First-principles data

DFT-PBEsol gives the neutral v_Cu defect (site 1 of 2) in Cu₂GaAlSe₄ (#82) (calculated in a cell of 40 atoms) a mean outward displacement of first-shell atoms from the defect site of -0.119 angstrom and a largest displacement of a host atom of 0.122 angstrom.
PET-OMat-S (machine-learned potential) predicts that CdAg (#123) (remark: doubtful: the cell and its end members may not have kept one structure) has an enthalpy of mixing ΔH_mix with respect to pure Fm-3m cadmium and Fm-3m silver of -68.50 meV per atom.
DFT-PBEsol predicts that MgZnAl₄S₈ (#216) has a volume per atom of 18.2 Å^3/atom.
DFT-PBEsol gives the Hf_Sb defect in barium metaantimonate (#162) (site fraction 1/6) a theoretical width of the largest electronic gap close to EF of 2.843 eV and a theoretical energy separation between the highest filled and lowest empty states of 0.024 eV.
WC gives the (11-20) surface of ordered Sc₀.₅Al₀.₅N (#156) (8.3 Å slab) an E_vac − E_CBM of 1.82 eV.
PET-OMat-S+D3(BJ) (machine-learned potential) gives the Cl_S defect in Sb₂STe₂ (#160) (site fraction 1/7) a substitution energy E_sub of -0.86 eV.
hybrid DFT (HSE06) gives a freestanding sheet of SnBiSbTe₄ (#160) (2 ML) (remark: doubtful) an ionization energy of 5.13 eV.
hybrid DFT (HSE06) predicts that the neutral v_Mo defect (site 2 of 4) in Mo₄S₃Se₄Te (#156) (calculated in a cell of 48 atoms) (remark: doubtful) has a net spin magnetisation per cell of 2 μ_B.
DFT (r2SCAN) predicts that BaSrHfZrO₆ (#10) has an E_form of -3.61 eV atom⁻¹.
DFT-PBE gives the (111) surface of bcc indium metal (5.5 Å slab) a γ_surf of 0.32 J m⁻². When In (phase not stated) is measured, the mean surface energy is 0.674 J/m² (high temperature, printed temperature unit doubtful).
DFT-PBEsol predicts that ordered Na₁.₅Li₀.₅O (#224) has a me* of 0.37 m₀.
DFT-PBEsol gives the (010) surface of NbW (#65) (13.5 Å slab) a mean NN distance of 2.729 angstrom, an extent of the slab's atomic coordinates along the surface normal of 11.33 angstrom and a minimum nearest-neighbour distance of 2.658 angstrom.
DFT-PBE predicts that the (010) surface of MgZn₂O₃ (#44) (19.6 Å slab) has a theoretical energy band gap of 1.51 eV. As measured, MgZn2O3 (alloy, P63mc) has a band gap of 3.99 eV (film, optical transmission).
PBE+D3(BJ) predicts that a freestanding sheet of In₄TeSe₂S (#8) (2 ML) has a cleavage energy Ecl of 0.31 J m⁻².
DFT-PBEsol predicts that the Bi_Ge defect in ThGeSe (#139) (site fraction 1/10) has a density of electronic states g(E) within roughly 0.4 eV on either side of the Fermi level of 0.253 states/eV per atom.
vdW-DF-C09 predicts that a neutral As interstitial in zinc-blende InAs (F-43m) (32-atom cell) (remark: doubtful: the moment doesn't fit the electron count, so bands are partly filled on this k-mesh) has a net spin magnetisation per cell of 0.852 μ_B and a maximum local spin moment of 0.226 μ_B.
CHGNet 0.3.0 (machine-learned potential) predicts that the (11-20) surface of ordered Mg₀.₅Zn₀.₅O (#156) (6.6 Å slab) has a γ_surf of 1.00 J m⁻².
DFT-PBEsol gives the Hf_Ti defect in B27-titanium monoboride (site fraction 1/16) a density of electronic states g(E) within roughly 0.4 eV on either side of the Fermi level of 0.533 states/eV per atom.
DFT (r2SCAN) gives Ge substituting for Si in MnP-type NiSi (Pnma) (25% Ge) a density of electronic states g(E) within roughly 0.4 eV on either side of the Fermi level of 0.276 states/eV per atom.
MACE-MPA-0 (machine-learned potential) predicts that AuHO2 (Pmn21) has a volume per atom of 10.2 Å^3/atom.
DFT-PBE predicts that the Al_Si defect (site 5 of 7) in 21R-carborundum (#160) (4.76% Al doping) has a theoretical width of the largest electronic gap close to EF of 1.582 eV and a theoretical energy separation between the highest filled and lowest empty states of 0.000 eV. In experiments on undoped SiC (21R, R3m), the band gap is 2.86 eV (exciton energy gap, at 4.2 or 6 K).
SevenNet-0 (machine-learned potential) predicts that PdNiGeSi (Pmn21) (remark: doubtful: it relaxed to a cell whose proportions differ from the given one's by over 8%) has a bulk modulus of 140 GPa.
LAK gives the Cl_O defect (next to 2 P) in zirconium(IV) pyrophosphate (#205) (site fraction 1/28) a net spin magnetisation per cell of 1 μ_B and a maximum local spin moment of 0.282 μ_B.
RPBE predicts that the (11-20) surface of ordered Sr₀.₅Ca₀.₅Br₂ (#166) (7.8 Å slab) has an E_vac − E_CBM of 2.03 eV.